With r2SCAN+U, we obtain for Ni$_{3}$(BO$_{3}$)$_{2}$ kotoite a bandgap pressure coefficient α$_{P}$ of 10.2 meV/GPa, a calculated slope of E$_{g}$ versus the natural logarithm of volume of -1.70 eV, a calculated dE_g^dir/d ln V of -1.98 eV, a d(log moment)/d(log volume) of 0.04 and a bulk modulus under hydrostatic loading of 166 GPa.

With r2SCAN meta-GGA, we obtain for AgRuF$_{6}$ (space group P$\bar{3}$1c, #163) a bandgap pressure coefficient α$_{P}$ of -65.6 meV/GPa, a calculated slope of E$_{g}$ versus the natural logarithm of volume of 1.08 eV, a calculated dE_g^dir/d ln V of 1.21 eV, a d(log moment)/d(log volume) of 0.13 and a bulk modulus under hydrostatic loading of 16.5 GPa.

Calculations on Pb5S2I6 (space group C2/m) with r2SCAN+rVV10 yield a bandgap pressure coefficient α$_{P}$ of -41.7 meV/GPa, a calculated slope of E$_{g}$ versus the natural logarithm of volume of 0.90 eV, a calculated dE_g^dir/d ln V of 0.90 eV and a bulk modulus under hydrostatic loading of 21.5 GPa.

Calculations on HoOF (space group R$\bar{3}$m, #166) with r2SCAN meta-GGA (remark: 4f levels left out) yield a bandgap pressure coefficient α$_{P}$ of 11.0 meV/GPa, a calculated slope of E$_{g}$ versus the natural logarithm of volume of -1.72 eV, a calculated dE_g^dir/d ln V of -1.72 eV and a bulk modulus under hydrostatic loading of 157 GPa.

Calculations on YO(OH) (space group P2$_{1}$/m, #11) with r2SCAN meta-GGA yield a bandgap pressure coefficient α$_{P}$ of 29.0 meV/GPa, a calculated slope of E$_{g}$ versus the natural logarithm of volume of -3.36 eV, a calculated dE_g^dir/d ln V of -3.43 eV and a bulk modulus under hydrostatic loading of 116 GPa.

With r2SCAN meta-GGA, we obtain for Zn3BeSe4 (space group I-42m) a bandgap pressure coefficient α$_{P}$ of 70.6 meV/GPa, a calculated slope of E$_{g}$ versus the natural logarithm of volume of -4.85 eV, a calculated dE_g^dir/d ln V of -4.85 eV and a bulk modulus under hydrostatic loading of 68.7 GPa.

Calculations on C$_{6}$H$_{9}$Br$_{2}$IN$_{2}$ (space group P$\bar{1}$, #2) with r2SCAN+rVV10 yield a bandgap pressure coefficient α$_{P}$ of -72.4 meV/GPa, a calculated slope of E$_{g}$ versus the natural logarithm of volume of 0.86 eV, a calculated dE_g^dir/d ln V of 0.50 eV and a bulk modulus under hydrostatic loading of 11.9 GPa.

With r2SCAN+U, we obtain for Ti$_{3}$O$_{5}$ (space group P1, #1) a bandgap pressure coefficient α$_{P}$ of -14.9 meV/GPa, a calculated slope of E$_{g}$ versus the natural logarithm of volume of 2.67 eV, a calculated dE_g^dir/d ln V of 2.35 eV, a d(log moment)/d(log volume) of 0.32 and a bulk modulus under hydrostatic loading of 179 GPa.

Calculations on Ba$_{2}$ZrO$_{4}$ (space group Pbam, #55) with r2SCAN meta-GGA yield a bandgap pressure coefficient α$_{P}$ of 0.7 meV/GPa, a calculated slope of E$_{g}$ versus the natural logarithm of volume of -0.07 eV, a calculated dE_g^dir/d ln V of -1.06 eV and a bulk modulus under hydrostatic loading of 105 GPa.

Calculations on C3H5N5O6 (space group P-1) with r2SCAN+rVV10 yield a bandgap pressure coefficient α$_{P}$ of -60.3 meV/GPa, a calculated slope of E$_{g}$ versus the natural logarithm of volume of 1.24 eV, a calculated dE_g^dir/d ln V of 1.11 eV and a bulk modulus under hydrostatic loading of 20.5 GPa.

Calculations on Cs$_{3}$Mn$_{3}$V$_{4}$O$_{16}$ (space group P$\bar{1}$, #2) with r2SCAN+U yield a bandgap pressure coefficient α$_{P}$ of -30.4 meV/GPa, a calculated slope of E$_{g}$ versus the natural logarithm of volume of 1.05 eV, a calculated dE_g^dir/d ln V of 1.04 eV, a d(log moment)/d(log volume) of 0.07 and a bulk modulus under hydrostatic loading of 34.4 GPa.

With r2SCAN meta-GGA, we obtain for zincblende CuBr a bandgap pressure coefficient α$_{P}$ of 38.5 meV/GPa, a calculated slope of E$_{g}$ versus the natural logarithm of volume of -1.91 eV, a calculated dE_g^dir/d ln V of -1.91 eV and a bulk modulus under hydrostatic loading of 49.7 GPa. In the lab, it shows a bulk modulus of 38.7 GPa.

With r2SCAN meta-GGA, we obtain for AgBS2 (space group R3c) a bandgap pressure coefficient α$_{P}$ of 25.5 meV/GPa, a calculated slope of E$_{g}$ versus the natural logarithm of volume of -0.69 eV, a calculated dE_g^dir/d ln V of 0.01 eV and a bulk modulus under hydrostatic loading of 27.1 GPa.

Calculations on Bi14O20(SeO4) (space group P1) with r2SCAN meta-GGA yield a bandgap pressure coefficient α$_{P}$ of -54.8 meV/GPa, a calculated slope of E$_{g}$ versus the natural logarithm of volume of 2.72 eV, a calculated dE_g^dir/d ln V of 2.72 eV and a bulk modulus under hydrostatic loading of 49.6 GPa.

With r2SCAN+U, we obtain for Mn$_{2}$VF$_{6}$ (space group P4$_{2}$/mnm, #136) a bandgap pressure coefficient α$_{P}$ of 5.7 meV/GPa, a calculated slope of E$_{g}$ versus the natural logarithm of volume of -0.55 eV, a calculated dE_g^dir/d ln V of -0.55 eV, a d(log moment)/d(log volume) of 0.07 and a bulk modulus under hydrostatic loading of 96.4 GPa.

Calculations on Ba$_{2}$Sn (space group Pnma, #62) with r2SCAN meta-GGA yield a bandgap pressure coefficient α$_{P}$ of -19.2 meV/GPa, a calculated slope of E$_{g}$ versus the natural logarithm of volume of 0.40 eV, a calculated dE_g^dir/d ln V of 0.40 eV and a bulk modulus under hydrostatic loading of 20.9 GPa.

With r2SCAN meta-GGA, we obtain for BaLa2WO7 (space group P21/c) a bandgap pressure coefficient α$_{P}$ of -22.1 meV/GPa, a calculated slope of E$_{g}$ versus the natural logarithm of volume of 2.26 eV, a calculated dE_g^dir/d ln V of 2.44 eV and a bulk modulus under hydrostatic loading of 102 GPa.

Calculations on Ag2SeF6 (space group P42/mnm) with r2SCAN meta-GGA yield a bandgap pressure coefficient α$_{P}$ of -33.6 meV/GPa, a calculated slope of E$_{g}$ versus the natural logarithm of volume of 1.65 eV and a bulk modulus under hydrostatic loading of 49.2 GPa.

With r2SCAN meta-GGA, we obtain for LaCu$_{2}$InO$_{4}$ (space group P$\bar{3}$m1, #164) a bandgap pressure coefficient α$_{P}$ of 46.4 meV/GPa, a calculated slope of E$_{g}$ versus the natural logarithm of volume of -5.14 eV, a calculated dE_g^dir/d ln V of -6.15 eV and a bulk modulus under hydrostatic loading of 111 GPa.

Calculations on Cs$_{3}$KTe$_{2}$O$_{8}$ (space group P$\bar{3}$m1, #164) with r2SCAN meta-GGA yield a bandgap pressure coefficient α$_{P}$ of 52.6 meV/GPa, a calculated slope of E$_{g}$ versus the natural logarithm of volume of -1.20 eV, a calculated dE_g^dir/d ln V of -1.25 eV and a bulk modulus under hydrostatic loading of 22.8 GPa.

With r2SCAN meta-GGA, we obtain for Ca$_{2}$HfSnO$_{6}$ (space group P2$_{1}$/c, #14) a bandgap pressure coefficient α$_{P}$ of 41.3 meV/GPa, a calculated slope of E$_{g}$ versus the natural logarithm of volume of -6.99 eV, a calculated dE_g^dir/d ln V of -6.92 eV and a bulk modulus under hydrostatic loading of 169 GPa.

With r2SCAN meta-GGA, we obtain for DyZnPO (space group R-3m) (remark: 4f levels left out) a bandgap pressure coefficient α$_{P}$ of 14.1 meV/GPa, a calculated slope of E$_{g}$ versus the natural logarithm of volume of -1.57 eV, a calculated dE_g^dir/d ln V of -1.75 eV and a bulk modulus under hydrostatic loading of 111 GPa.

With r2SCAN+rVV10, we obtain for alpha-SnSe a bandgap pressure coefficient α$_{P}$ of -98.4 meV/GPa, a calculated slope of E$_{g}$ versus the natural logarithm of volume of 2.83 eV, a calculated dE_g^dir/d ln V of 4.38 eV and a bulk modulus under hydrostatic loading of 28.8 GPa. Measurements on it find a bulk modulus of 31 GPa (isothermal).

With r2SCAN+rVV10, we obtain for Cs2LiInBi2 (space group Ibam) a bandgap pressure coefficient α$_{P}$ of -64.8 meV/GPa, a calculated slope of E$_{g}$ versus the natural logarithm of volume of 1.11 eV, a calculated dE_g^dir/d ln V of 0.53 eV and a bulk modulus under hydrostatic loading of 17.1 GPa.